Computed values

When NbV2MoS6 [R3] (+0.5% biaxial strain in the (0001) plane) is calculated with DFT (PBEsol), the V/N is 16 Å^3/atom.
When hexagonal K2CO3 (-1.5% uniaxial strain along [0001]) is calculated with SevenNet-0+D3(BJ) (machine-learned potential), the V/N is 16 Å^3/atom. When unstrained K2CO3 (P21/c) is measured, the volume is 15.66 Å³/atom (diffraction).
When La2Tm2NiO7 [C2/m, no. 12] is calculated with PBE+U, the V/N is 14 Å^3/atom.
We ran DFT (PBEsol) on ordered Mo0.5W0.5AlN2 [P3m1, no. 156] (+0.75% uniaxial strain along [0001]) and found that its V/N is 11 Å^3/atom.
When BaAl2TiO6 [P4/mmm, no. 123] is calculated with rigid-ion Morse (force field), the V/N is 11 Å^3/atom.
We ran r2SCAN meta-GGA on ordered Cd0.8Zn0.2Te [Imm2, no. 44] (-3% biaxial strain in the (001) plane) and found that its V/N is 33 Å^3/atom.
We ran DFT (PBEsol) on Na3Sb [Pmm2, no. 25] (at 1 GPa) and found that its V/N is 26 Å^3/atom. In the lab, Na3Sb (P63/mmc) at ambient pressure shows a volume of 29.48 Å³/atom (diffraction).
We ran DFT (PBEsol) on ordered NaMnAs0.5P0.5 [P4mm, no. 99] (remark: not the ground state) and found that its V/N is 17 Å^3/atom.
When TaW3Se5Te3 [Pm, no. 6] (+1.5% uniaxial strain along [100]) is calculated with PBE+D3(BJ) (remark: doubtful: the cell may not be fully relaxed), the V/N is 22 Å^3/atom.
We ran GFN1-xTB (tight binding) on WMoS2Se2 [P-6m2] and found that its V/N is 18 Å^3/atom.
When hexagonal VSi2 (-3% biaxial strain in the (10-10) plane) is calculated with DFT (PBE), the V/N is 12 Å^3/atom. As measured, unstrained VSi2 (P6422) has a volume of 12.82 Å³/atom (diffraction).
We ran DFT (PBEsol) on MnFeCo [P3m1, no. 156] (+2.4% uniaxial strain along [11-20]) (remark: doubtful) and found that its V/N is 10 Å^3/atom.
When CaCu5-type LaCu5 is calculated with CHGNet 0.3.0 (machine-learned potential), the V/N is 16 Å^3/atom.
When B1 SiC (+3.6% uniaxial strain along [111]) is calculated with DFT (PBEsol), the V/N is 9 Å^3/atom. When unstrained SiC (27-layer polytype, R3m) is measured, the volume is 10.34 Å³/atom (diffraction).
We ran Stillinger-Weber (force field) on ordered CdS0.5Se0.5 [P3m1, no. 156] (+1.5% biaxial strain in the (0001) plane) and found that its V/N is 27 Å^3/atom.
When MgPt [R-3m, no. 166] is calculated with DFT (PBE), the V/N is 17 Å^3/atom.